LDA predicts that ScGaAlN3 in P3m1 has a mean electron mass of 0.45 electron masses. LDA predicts that BaSn5 in P6/mmm (on the lattice of BaAu5) has a density of states within about 0.2 eV of the Fermi level of 0.508 states/eV per atom. Experiment gives unstrained ZnSe (F-43m) a density of 5.27 g/cm³ (300 K). PBEsol predicts that cubic ZnSe (biaxially strained by -0.8% in the (001) plane) has a density of 5.409 g/cm³, a mean distance to the nearest neighbour of 2.433 Å, a shortest distance from Zn to its first shell of neighbours of 2.433 Å, a longest distance from Zn to its first shell of neighbours of 2.433 Å and a strain normal to the (001) plane of 0.951 %. PET-OMAD-S (machine-learned potential) gives 3R-CuAlO2 (-0.75% [11-20] uniaxial strain) an energy relative to the unstrained cell of 0.466 meV/atom and a uniaxial stress, positive in tension of -2.021 GPa. When unstrained NaScO2 (R-3m) is measured, the volume is 11.77 Å³/atom (diffraction). PBEsol predicts that O3-NaScO2 in R-3m (biaxially strained by +2% in the (0001) plane) has a volume of 12.0 Å³ per atom. As measured, SiC (β (3C), F-43m) at ambient pressure has a thermal conductivity of 490 W/(m K) (single crystal, 300 K). PET-OMat-S (machine-learned potential) predicts that 3C-SiC in F-43m (at 9 GPa) has a mean lattice thermal conductivity at 300 K of 532.6 W/(m K) and a mean lattice thermal conductivity at 300 K with a single isotope of each element of 633.7 W/(m K). Measurements on unstrained Be2C (Fm-3m) find a Young's modulus of 350 GPa and a Poisson's ratio of 0.1 (ceramic, 298 K, hot pressed, 92% dense, 90-96% pure). PBEsol predicts that Be2C in Fm-3m (biaxially strained by +0.8% in the (001) plane) has a shear modulus (Hill average) of 229.8 GPa, a Young's modulus (Hill average) of 495.8 GPa, an energy relative to the unstrained cell of 1.150 meV/atom, a mean in-plane stress, positive in tension of 4.649 GPa and a Poisson's ratio (Hill average) of 0.079. PBEsol+D3 predicts that LiIS3 in P63 has a hole mass (harmonic mean over directions) of 0.780 m_e. When unstrained BeSO4 (I-4) is measured, the volume is 11.59 Å³/atom (diffraction). LDA gives BeSO4 in I-4 (biaxially strained by +1% in the (001) plane) a volume of 11.4 Å³ per atom. PBE+D3(BJ) predicts that calcite-type MgCO3 has a hole mass (harmonic mean over directions) of 3.335 m_e. PBE predicts that beta-NiAl has a density of states within about 0.2 eV of the Fermi level of 0.431 states/eV per atom and a mean Fermi velocity of 6.806 10⁵ m/s. rSCAN gives Li2ClF in P4/mmm (remark: doubtful) a hole mass (harmonic mean over directions) of 0.973 m_e. LDA predicts that BaAgTeF in P4/nmm has a hole mass (harmonic mean over directions) of 0.425 m_e. PBEsol gives ZB GaAs (biaxially strained by +4.5% in the (001) plane) (remark: doubtful) a strain normal to the (001) plane of -4.240 %. PBE predicts that TiWGe4 in P4/mmm has a volume of 15.9 Å³ per atom. RPBE predicts that Ni3Ti2S2 in R-3m has a density of states within about 0.2 eV of the Fermi level of 0.907 states/eV per atom. Experimentally, unstrained ZnS (F-43m) has a thermal conductivity of 27 W/(m K) (300 K). Experimentally, unstrained ZnS (cubic, F-43m) has a thermal conductivity of 0.27 W/(cm K) (300 K). Experimentally, unstrained ZnS (zincblende, F-43m) has a thermal conductivity of 0.26 W/(cm K) (300 K). PBEsol predicts that zincblende ZnS in F-43m (biaxially strained by +3% in the (001) plane) has a lowest optical phonon at the zone centre (negative if imaginary) of 263.8 cm⁻¹, a mean lattice thermal conductivity at 300 K of 34.28 W/(m K), a lattice thermal conductivity across the c axis at 300 K of 35.50 W/(m K), a lattice thermal conductivity along the c axis at 300 K of 31.84 W/(m K) and a mean lattice thermal conductivity at 300 K with a single isotope of each element of 38.14 W/(m K). In the lab, CuAl (body-centered orthorhombic) shows a resistivity of 11.4 μΩ cm. PBEsol gives CuAl in P-6m2 a resistivity at 300 K of 7.7 μΩ cm. WC gives ordered Na0.25Li1.75Se in P-43m (remark: doubtful: it includes the strain energy of another functional's geometry) an energy of mixing from Li2Se and Na2Se in the Fm-3m structure of 25.41 meV/atom. PET-OMAD-S (machine-learned potential) gives CuAu-ordered GaAlN2 in P-4m2 a mean lattice thermal conductivity at 300 K of 129.9 W/(m K), a lattice thermal conductivity across the c axis at 300 K of 144.2 W/(m K), a lattice thermal conductivity along the c axis at 300 K of 101.2 W/(m K) and a mean lattice thermal conductivity at 300 K with a single isotope of each element of 138.6 W/(m K). PBEsol gives ordered Ba0.75Sr0.25Cl2 in Pm-3m an energy of formation of -2.62 eV per atom. In the lab, PbF2 (fluorite, Fm-3m) at ambient pressure shows a bulk modulus of 60.17 GPa (single crystal, 298 K, adiabatic, resonance). PBEsol predicts that PbF2 in Fm-3m (at 10 GPa) has a bulk modulus of 122 GPa. Experiment gives GaP (F-43m) a bulk modulus of 88.7 GPa (zincblende). PET-OMAD-S (machine-learned potential) predicts that cubic GaP has a bulk modulus of 78 GPa. Experiment gives ZrAg (P4/nmm) a volume of 19.85 Å³/atom (diffraction). MEAM (force field) predicts that B11 ZrAg in P4/nmm has a volume of 20.0 Å³ per atom. PBEsol predicts that MgGeN2 in R-3m (uniaxial strain ∥ [0001]: +1.6%, transverse dimensions constant) has an energy relative to the unstrained cell of 3.046 meV/atom and a uniaxial stress, positive in tension of 6.725 GPa. HSE06 gives BaAlGeH in P3m1 (under 2 GPa pressure) a theoretical band gap of 1.21 eV. When Nb3Os (Pm-3n) is measured, the volume is 16.93 Å³/atom (diffraction). SevenNet-0 (machine-learned potential) gives A15 Nb3Os in Pm-3n a volume of 17.4 Å³ per atom. PBEsol predicts that ordered Sc0.75In0.25N in R-3m has a theoretical smallest direct gap of 1.580 eV. LDA predicts that ordered YSc0.5Al0.5N2 in R-3m has a volume of 11.7 Å³ per atom. PBE predicts that WMoB in P3m1 (lattice fixed to that of WMoC) has a density of states within about 0.2 eV of the Fermi level of 0.383 states/eV per atom and a mean Fermi velocity of 5.953 10⁵ m/s. PBEsol gives beta-KBiS2 an energy of formation of -0.84 eV per atom. Measurements on TiC (Fm-3m) find a volume of 10.13 Å³/atom (diffraction). SCAN predicts that rock-salt TiC in Fm-3m has a volume of 10.2 Å³ per atom.